InGaAs2 (space group R-3m)
functional: revTPSS
electronic density of states near the Fermi level (within about 0.2 eV): 0.549 states/eV per atom
average Fermi velocity: 7.695 10⁵ m/s

delta′-niobium mononitride, at 1.5 GPa
functional: optB86b-vdW
electronic density of states near the Fermi level (within about 0.2 eV): 0.311 states/eV per atom
average Fermi velocity: 4.244 10⁵ m/s

InGeP (space group P6$_{3}$mc)
functional: optPBE-vdW
electronic density of states near the Fermi level (within about 0.2 eV): 0.415 states/eV per atom

SnTe (space group P63/mmc), started as NiAs type
functional: MS2
electronic density of states near the Fermi level (within about 0.2 eV): 0.188 states/eV per atom
average Fermi velocity: 6.146 10⁵ m/s

tungsten diselenide (space group P2$_{1}$/m)
functional: TASK
remark: doubtful
electronic density of states near the Fermi level (within about 0.2 eV): 0.117 states/eV per atom

titanium indium silicide (Ti$_{5}$In$_{4}$Si) (space group P4/mmm)
functional: PBEsol
electronic density of states near the Fermi level (within about 0.2 eV): 0.777 states/eV per atom

Co2MnGa (space group P4/mmm), started as P4/mmm (form 1)
functional: r2SCAN
electronic density of states near the Fermi level (within about 0.2 eV): 0.786 states/eV per atom
average Fermi velocity: 2.798 10⁵ m/s
Hill shear modulus: 94.35 GPa
modulus of elasticity (Hill average): 236.5 GPa
single-crystal elastic constant C11: 235.7 GPa
single-crystal elastic constant C12: 112.0 GPa

Cd$_{3}$In intermetallic (space group Pm-3m), +2.4% biaxial strain in the (001) plane, other dimensions held
functional: PBEsol+D3(BJ)
electronic density of states near the Fermi level (within about 0.2 eV): 0.379 states/eV per atom
average Fermi velocity: 13.22 10⁵ m/s

Mn6Al2O (space group P-3m1)
functional: PBEsol
electronic density of states near the Fermi level (within about 0.2 eV): 1.037 states/eV per atom
electron spin polarization in an energy window around E$_{F}$: -5.20 %
largest local magnetic moment (spin contribution): 1.352 μB

W$_{5}$Co intermetallic (space group Cmmm)
functional: HSE06
electronic density of states near the Fermi level (within about 0.2 eV): 0.379 states/eV per atom
electron spin polarization in an energy window around E$_{F}$: 18.89 %
largest local magnetic moment (spin contribution): 2.075 μB

SrTlB$_{2}$O$_{6}$ (space group R-3)
functional: r2SCAN-L
electronic density of states near the Fermi level (within about 0.2 eV): 0.510 states/eV per atom

cobalt chromium selenide (CoCr$_{2}$Se$_{4}$) (space group C2/m), -1.5% biaxial strain in the (001) plane
functional: vdW-DF-C09
electronic density of states near the Fermi level (within about 0.2 eV): 0.665 states/eV per atom
electron spin polarization in an energy window around E$_{F}$: 0.56 %
largest local magnetic moment (spin contribution): 2.942 μB

PbGe$_{2}$C (space group P3m1), on the lattice of SnGe2C
functional: mBEEF
electronic density of states near the Fermi level (within about 0.2 eV): 0.272 states/eV per atom

AgCu2I4 (space group P-42m), +2% biaxial strain in the (110) plane, other dimensions held
functional: HSE06
electronic density of states near the Fermi level (within about 0.2 eV): 0.617 states/eV per atom

VIrCoSn intermetallic (space group F-43m), on the lattice of MnIrCoSn
functional: r2SCAN
electronic density of states near the Fermi level (within about 0.2 eV): 0.521 states/eV per atom
average Fermi velocity: 2.201 10⁵ m/s
electron spin polarization in an energy window around E$_{F}$: 99.98 %
largest local magnetic moment (spin contribution): 1.552 μB

platinum nickel palladium silicide (Pt$_{5}$NiPdSi$_{2}$) (space group I-4m2), +1% biaxial strain in the (001) plane
functional: r2SCAN
electronic density of states near the Fermi level (within about 0.2 eV): 0.644 states/eV per atom
energy relative to the unstrained structure: 2.055 meV atom⁻¹
⟨σ$_{∥}$⟩ (tension positive): 2.000 GPa

lithium ruthenium lead oxide (LiRuPb$_{2}$O$_{6}$) (space group R3)
functional: r2SCAN
electronic density of states near the Fermi level (within about 0.2 eV): 0.179 states/eV per atom
electron spin polarization in an energy window around E$_{F}$: -36.62 %

beta-Nb2C (space group P-31m)
functional: OFR2
electronic density of states near the Fermi level (within about 0.2 eV): 0.431 states/eV per atom

Pt$_{4}$Cu$_{3}$Al intermetallic (space group I4/mmm)
functional: HSE06
electronic density of states near the Fermi level (within about 0.2 eV): 0.258 states/eV per atom

neptunium iron silicide (NpFe$_{2}$Si$_{2}$) (space group I4/mmm), +4.5% biaxial strain in the (001) plane
functional: PBEsol+SOC
remark: doubtful
electronic density of states near the Fermi level (within about 0.2 eV): 1.767 states/eV per atom
largest local magnetic moment (spin contribution): 0.007 μB

Fe$_{2}$PtNi$_{3}$ intermetallic (space group P4/mmm), -2.4% biaxial strain in the (001) plane
functional: TM
electronic density of states near the Fermi level (within about 0.2 eV): 0.899 states/eV per atom
electron spin polarization in an energy window around E$_{F}$: -51.31 %
largest local magnetic moment (spin contribution): 2.687 μB

Au$_{5}$Sn intermetallic (space group R32), +1.5% shear strain between [0001] and [1-100]
functional: PBEsol
electronic density of states near the Fermi level (within about 0.2 eV): 0.273 states/eV per atom
shearing stress: 0.523 GPa

Co$_{2}$AgCu$_{2}$In intermetallic (space group P-6m2)
functional: r2SCAN
electronic density of states near the Fermi level (within about 0.2 eV): 1.102 states/eV per atom
electron spin polarization in an energy window around E$_{F}$: -65.71 %
largest local magnetic moment (spin contribution): 1.801 μB

HfZrN2 (space group P-6m2)
functional: r2SCAN+SOC
electronic density of states near the Fermi level (within about 0.2 eV): 0.259 states/eV per atom

hafnium nickel silicide (HfNiSi$_{2}$) (space group Cmcm)
functional: HSE06
electronic density of states near the Fermi level (within about 0.2 eV): 0.153 states/eV per atom

MnPt$_{3}$Ni$_{4}$ intermetallic (space group P4/mmm), -0.5% biaxial strain in the (001) plane
functional: HSE12s
remark: not the ground state
electronic density of states near the Fermi level (within about 0.2 eV): 0.303 states/eV per atom
electron spin polarization in an energy window around E$_{F}$: -35.01 %
largest local magnetic moment (spin contribution): 4.073 μB

Cd$_{5}$Cu intermetallic (space group P4/mmm)
functional: HSE06
electronic density of states near the Fermi level (within about 0.2 eV): 0.312 states/eV per atom

L12 Fe3Ga (space group Pm-3m), +2% uniaxial strain along [110]
functional: r2SCAN
electronic density of states near the Fermi level (within about 0.2 eV): 0.403 states/eV per atom
average Fermi velocity: 3.653 10⁵ m/s
electron spin polarization in an energy window around E$_{F}$: -38.47 %
largest local magnetic moment (spin contribution): 2.608 μB
energy relative to the unstrained structure: 1.496 meV atom⁻¹
uniaxial stress (tension positive): 1.853 GPa
expt.: unstrained Fe3Ga (Fm-3m): ordered moment = 1.7 μB (for Fe)

Cu$_{3}$AsS$_{4}$ (space group P-43m), +3% uniaxial strain along [001]
functional: MS-B86bl
electronic density of states near the Fermi level (within about 0.2 eV): 0.321 states/eV per atom
energy relative to the unstrained structure: 3.078 meV atom⁻¹
uniaxial stress (tension positive): 1.997 GPa

LaZnAl (space group P63mc)
functional: HSE06
electronic density of states near the Fermi level (within about 0.2 eV): 0.104 states/eV per atom

ScNb4Fe5 (space group P4/mmm), +2.4% uniaxial strain along [100], other dimensions held
functional: PBEsol
electronic density of states near the Fermi level (within about 0.2 eV): 0.839 states/eV per atom
electron spin polarization in an energy window around E$_{F}$: 63.82 %
largest local magnetic moment (spin contribution): 1.192 μB
energy relative to the unstrained structure: 6.400 meV atom⁻¹
uniaxial stress (tension positive): 6.752 GPa

ordered Hf$_{0.8}$Zr$_{0.2}$Co (space group P4/mmm)
functional: PBEsol
remark: doubtful
electronic density of states near the Fermi level (within about 0.2 eV): 1.044 states/eV per atom
electron spin polarization in an energy window around E$_{F}$: -12.72 %